With DFT-r2SCAN, we obtain for cubic TmMg7Pd8Sn8 (F-43m) a spectral width of the transparent region above the lowest plasmon frequency of 0.00 eV, a width of the photon-energy interval showing hyperbolic behaviour of 0.00 eV, a chroma C* of 58, a L* of 88, a CIELAB a* of -5 and a CIE b* of 58.
Calculations on rhombohedral NaTl6In7S14 (R-3) with DFT-r2SCAN yield a calculated density of 6.21 g/cm3, a signed distance to the hull of all other phases (positive above) of 12 meV atom⁻¹ and an energy of cohesion of 3.31 eV atom⁻¹.
Calculations on HoAlB4 (Cmmm) with DFT-PBEsol yield an electron-phonon resistivity at 300 K of 11 μΩ-cm.
With DFT-r2SCAN, we obtain for tetragonal DyNbO4 (I41/a) a formation enthalpy of -3.5 eV atom⁻¹.
Calculations on hexagonal Be3Ta2N4 (P-6m2) with DFT-r2SCAN (remark: without spin-orbit coupling) yield a computed band-gap energy of 0.0 eV.
With DFT-HSE06, we obtain for hexagonal ZnWN2 (P63/mmc) an atomic volume of 11 A^3/atom.
With DFT-r2SCAN, we obtain for a (120)-oriented surface of orthorhombic Si2ON2 (Aea2) an E_surf of 2.6 J/m^2.
With r²SCAN+DMFT at 600 K with no U on the anions, paramagnetic, from the conductivity under 0.5 eV, we obtain for Ti4Si2N7 (P-3m1) (double counting: following, kelvin: 600, wavelength: 555) a plasma energy ħω_p from σ_1(ω) below 0.5 eV in dynamical mean-field theory of 3.83 eV.
Calculations on tetragonal CoNiSi4 (I41/amd) with DFT-r2SCAN yield an atomic volume of 13 A^3/atom.
Calculations on a (100)-oriented surface of orthorhombic Li4ZnGa2 (Cmcm) with DFT-r2SCAN yield a WF of 3.8 eV.
With DFT-r2SCAN, we obtain for RbSc2F7 (Cmmm) a magnetic moment of 0.0 μB/atom.
Calculations on orthorhombic CuFeSeS (Pmm2) with DFT-r2SCAN yield a formation enthalpy of -0.4 eV atom⁻¹.
With Boltzmann equation in r²SCAN+rVV10, we obtain for Cd2Sn2SbP3 (C2) an off-diagonal share of the lattice thermal conductivity at room temperature from r2SCAN Boltzmann transport of 0.55 %, a r2SCAN Boltzmann-transport lattice thermal conductivity anisotropy (highest/lowest direction) at room temperature of 1.21, a minimum principal component of κ_ph(300 K) from the BTE at the r²SCAN level of 7.62 W/m-K, a r2SCAN BTE mode-averaged phonon linewidth normalized by frequency at room temperature of 0.83 % and a r²SCAN+rVV10 κ_l,avg at room temperature of 8.4 W/m-K.
With DFT-r2SCAN, we obtain for cubic MnSn4 (Im-3m) an atomic volume of 26 A^3/atom.
Calculations on hexagonal Ho3Tm (P-6m2) with DFT-r2SCAN (remark: 4f moments left out) yield a site magnetic moment (max.) of 0.30 Bohr magnetons, a μ_0M of 0.00 T and a modulus of the electron spin polarization P(E_F) of 0.00 %.
Calculations on a (201)-oriented surface of monoclinic CoCrB2O6 (C2/c) with r²SCAN+U yield an E_surf of 1.0 J/m^2.
With r²SCAN with independent particles and HSE06's gap, where absorption reaches 1 per μm, we obtain for Zn3Sn4O7 (Cmc21) a photon energy at α = 1 × 10⁴ cm⁻¹ of 3.17 eV.
Calculations on LiHoS2 (P-421m) with PBEsol, with HSE06's band energies yield an acoustic-mode share of the resistance to electron transport, to the nearest 5 percent of 5 %, an electron momentum relaxation time of 14 fs, an electron mobility μ_e along the most favorable axis, from full electron–phonon matrix elements of 71 cm² V⁻¹ s⁻¹, a magnitude of the Seebeck coefficient at an electron concentration of 10¹⁸ cm⁻³ in that model of 380 μV/K, an electron density-of-states effective mass (HSE06) of 0.57 mₑ and a μ_n in the basal plane of a hexagonal, trigonal or tetragonal structure of 36 cm² V⁻¹ s⁻¹.
With derived from displacements and Berry phases for the dielectric response (r²SCAN+U), we obtain for CoSnNb2O8 (C2/m) a lowest polar transverse optical phonon frequency ω_TO of 69 1/cm.
Calculations on rhombohedral Zr2BSe (R-3m) (spin-orbit: if heavy) with anisotropic Eliashberg theory in r²SCAN yield a superconducting transition temperature from anisotropic Eliashberg theory in r2SCAN, including any correction for spin-orbit coupling of 0.2 K.
With DFT-r2SCAN, we obtain for monoclinic Sc5HfTi2N8 (C2/m) a formation enthalpy of -2.1 eV atom⁻¹.
Calculations on a (210)-oriented surface of marcasite FeS2 (Pnnm) (no spin) with DFT-r2SCAN yield an E_surf of 1.5 J/m^2.
Calculations on triclinic Be2Ga4Sn2GeO14 (P1) with DFT-HSE06 yield a magnetic moment of 0.0 μB/atom.
Calculations on triclinic Li3Sc3Mo4S14 (P1) with DFT-r2SCAN yield a formation enthalpy of -1.4 eV atom⁻¹.
With G0W0 from r²SCAN, we obtain for CdIn (P63/mmc) an excited-electron lifetime at 2 eV from one-shot GW of 9.5 fs, a G₀W₀ IMFP for 2 eV electrons of 13.6 nm, a G₀W₀ IMFP for 5 eV electrons of 2.8 nm, a quasihole lifetime at 2 eV from one-shot GW of 6.9 fs and a G0W0 hole inelastic mean free path at 2 eV of 7.5 nm.
Calculations on monoclinic MgSi16O32 (P2/m) with DFT-r2SCAN yield a magnetic moment of 0.0 μB/atom.
With DD-r²SCANH with spin-orbit coupling, we obtain for tetragonal CuAlS2 (P-42c) a computed band-gap energy of 3.3 eV. Experimentally, CuAlS2 (I-42d) has a band gap of 3.5 eV (optical absorption and thermoreflectance).
With DFT-r2SCAN, we obtain for trigonal KTaSb2O6 (P-3m1) a calculated density of 4.69 g/cm3, a signed distance to the hull of all other phases (positive above) of 142 meV atom⁻¹ and an energy of cohesion of 5.12 eV atom⁻¹.
With DFT-r2SCAN, we obtain for monoclinic CsMoBr4 (P21/c) a site magnetic moment (max.) of 2.15 Bohr magnetons, a μ_0M of 0.00 T and an energy change from FM to the most stable non-FM ordering of -4 meV per magnetic atom.
Calculations on a (0001)-oriented surface of rhombohedral Li2Ca2Cu3Zn12 (R-3m) with DFT-r2SCAN yield an E_surf of 1.1 J/m^2.
Calculations on cubic Rb4Au3Br (Im-3m) (temperature: 300, carriers: holes, doping: 19) with DFT-r2SCAN yield an effective polar-optical-phonon (POP) energy of 12 meV and a longitudinal modulus used as AMSET input of 29 GPa.
Calculations on the (10-1) surface of RhTe3 (P21/c) with r²SCAN+rVV10 yield an E_surf of 0.6 J/m^2.